First-principles data

- Nb2SbO7F in Cmmm: SevenNet-l3i5 (machine-learned potential) mean atomic volume 12.5 A^3/atom
- Zn2MoO4 in C2/c, -1.2% [010] uniaxial strain: r²SCAN theoretical band gap 0.77 eV
- C16H11ClO in P1, -1% biaxial strain in the (001) plane: CAM-B3LYP theoretical min. direct gap 5.765 eV
- ReOF4 in C2/c: rVV10 mean atomic volume 14.3 A^3/atom [lab value: volume 14.83 Å³/atom (diffraction)]
- Hf2InTe4 in P2/m: MACE-MPA-0 (machine-learned potential) Voigt–Reuss–Hill shear modulus 16.80 GPa, Young's modulus E in the Hill approximation 40.81 GPa, Hill-averaged Poisson ratio 0.215, polycrystalline longitudinal sound velocity 2.597 km/s, S-wave velocity of the polycrystalline material 1.566 km/s, θ_D from elastic constants 159.1 K
- TiFe4Al8 in I4/mmm, at 5 GPa: r²SCAN (remark: doubtful) density of states within about 0.4 eV of the Fermi energy 0.437 states/eV per atom, electron spin polarization in an energy window around E_F -25.42 %, Voigt–Reuss–Hill shear modulus 100.4 GPa, Young's modulus E in the Hill approximation 246.0 GPa, stiffness matrix element C11 328.7 GPa, stiffness matrix element C12 57.53 GPa
- LaPt in P63/mmc: PBEsol density of states within about 0.2 eV of the Fermi energy 0.560 states/eV per atom, avg. Fermi velocity v_F 5.896 10⁵ m/s, Voigt–Reuss–Hill shear modulus 24.65 GPa, Young's modulus E in the Hill approximation 67.93 GPa, stiffness matrix element C11 124.7 GPa, stiffness matrix element C12 88.07 GPa
- Fe7Al in I4/mmm: HSE06 theoretical band gap 0.00 eV